Computed values

Crystal & Space group & System & experimental value & Theory & Remark & Result \\
\hline
BaCdOSe & P63mc & +0.75% biaxial strain in the (0001) plane & - & DFT-r2SCAN & - & lowest optical-branch frequency at the BZ center (negative for an imaginary mode) 41.87 cm⁻¹; ⟨ε∞⟩ 4.952; mean long-wavelength refractive index 2.225; optical birefringence (extraordinary minus ordinary) -0.226 \\
Fe2CrCSn & P4/mmm, no. 123 & +3% uniaxial strain along [001], other dimensions held & - & DFT (LDA) & - & total magnetic moment per atom 0.8 Bohr magnetons per atom \\
rock-salt cesium bromide & - & - & CsBr (Pm-3m): bulk modulus = 16.7 GPa & DFT-PBEsol & - & bulk modulus B0 13 GPa \\
Ba2SrSb2AsP3 & Cm & - & - & DFT-r2SCAN & - & computed energy gap 0.0 eV \\
YMoPb & P4/nmm, no. 129 & - & - & DFT-HSE06 & - & enthalpy of formation 0.0 eV atom⁻¹ \\
V2O5 & P-1 & - & V2O5 (Pmmn): volume = 12.91 Å³/atom (diffraction) & optB86b-vdW & - & volume 13 A^3/atom \\
InB3N4 & P-4m2, no. 115 & - & - & GFN1-xTB (tight binding) & - & computed energy gap 0.3 eV \\
CaHgF4 & P4/mmm, no. 123 & - & - & AK13 & - & 193 nm extinction coefficient 0.451; mean long-wavelength refractive index 1.587; optical birefringence (extraordinary minus ordinary) -0.021 \\
Ag2CuSnS4 & Fmm2 & - & - & HSEsol & - & D(E) averaged from about 0.4 eV below to about 0.4 eV above EF 0.434 states/eV per atom; frequency of the highest optical mode at Γ in the computed cell 339.1 cm⁻¹ \\
Sc3C2 & P-3m1, no. 164 & - & - & DFT-PBEsol & doubtful & phonon-limited basal-plane resistivity at 300 K 53.98 uOhm cm; ρc (phonon-limited, 300 K) 564.0 uOhm cm; electron-phonon coupling parameter 0.300; electron mean free path λ (300 K) 4.282 nm \\
Ga3AlPAs3 & R3m, no. 160 & - & - & DFT-HSE06 & - & volume 22 A^3/atom \\
SrOBr & C2/m, no. 12 & at 1.5 GPa & - & DFT (LDA) & - & volume 20 A^3/atom \\